DFT results

## Cu3BiSe4 in I-42m
DFT-r2SCAN results
a-axis lattice constant: 5.732 Å
unit-cell edge length c: 11.38 Å

## AgCu6Ge in Amm2
DFT-r2SCAN results
a-axis lattice constant: 4.264 Å
lattice constant b: 5.239 Å
unit-cell edge length c: 9.068 Å
calculated density: 9.210 g/cm³
average nearest-neighbor distance ⟨d_NN⟩: 2.574 Å
average distance between Ag and its 12 nearest neighbours: 2.632 Å

## Pb3Cd4S5Se2 in P1, aluminum substitutional on lead (site 3 of 3), 1 out of 6
DFT-PBEsol results
a-axis lattice constant: 3.994 Å
lattice constant b: 6.947 Å
unit-cell edge length c: 11.92 Å
volume change per atom: -1.135 %

## Sc2RhPd in Immm
DFT-r2SCAN results
a-axis lattice constant: 4.608 Å
lattice constant b: 4.611 Å
unit-cell edge length c: 6.474 Å
calculated density: 7.224 g/cm³
average nearest-neighbor distance ⟨d_NN⟩: 2.816 Å
average distance between Sc and its 8 nearest neighbours: 2.816 Å

## Mo5S3Se7 in Cm, Te substituting for S (site 2 of 3), 16.7% Te
r2SCAN+D3(BJ) results
a-axis lattice constant: 16.05 Å
lattice constant b: 3.280 Å
unit-cell edge length c: 11.50 Å
mean dopant-site bond length (CN = 3): 2.692 Å
volume change per atom: 2.350 %

## Be2Sn2P3As in C2
DFT-HSE06 results
a-axis lattice constant: 12.21 Å
lattice constant b: 5.444 Å
unit-cell edge length c: 5.442 Å

## TiSi4C5 in Imm2
DFT-HSE06 results
a-axis lattice constant: 3.110 Å
lattice constant b: 15.74 Å
unit-cell edge length c: 4.416 Å

## MnFeRh4Al2 in P4/mmm, cobalt substitutional on manganese, 1 out of 4
DFT-r2SCAN results
a-axis lattice constant: 4.227 Å
unit-cell edge length c: 5.979 Å
mean dopant-site bond length (CN = 8): 2.592 Å
volume change per atom: -0.563 %

## CuC3NH4I in P-1
HSE06+D3 results
a-axis lattice constant: 4.287 Å
lattice constant b: 8.124 Å
unit-cell edge length c: 8.163 Å
calculated density: 3.179 g/cm³
average nearest-neighbor distance ⟨d_NN⟩: 1.388 Å
mean layer spacing: 6.689 Å

## tetragonal sodium thioantimonate
DFT-HSE06 results
a-axis lattice constant: 7.173 Å
unit-cell edge length c: 7.357 Å
experiment: a = 7.163, c = 7.295 Å (tetragonal, synchrotron powder XRD)

## CaTl2O4 in Cmcm, cadmium substitutional on calcium, 1 out of 6
DFT-HSE06 results
a-axis lattice constant: 3.315 Å
lattice constant b: 11.02 Å
unit-cell edge length c: 10.50 Å
mean dopant-site bond length (CN = 6): 2.415 Å
volume change per atom: -0.319 %

## PtPbBi6I12 in R-3, Te substituting for I (3-fold site), 1 in 24
r2SCAN+D3(BJ) results
a-axis lattice constant: 15.95 Å
unit-cell edge length c: 11.02 Å
mean dopant-site bond length (CN = 3): 3.025 Å
volume change per atom: -1.117 %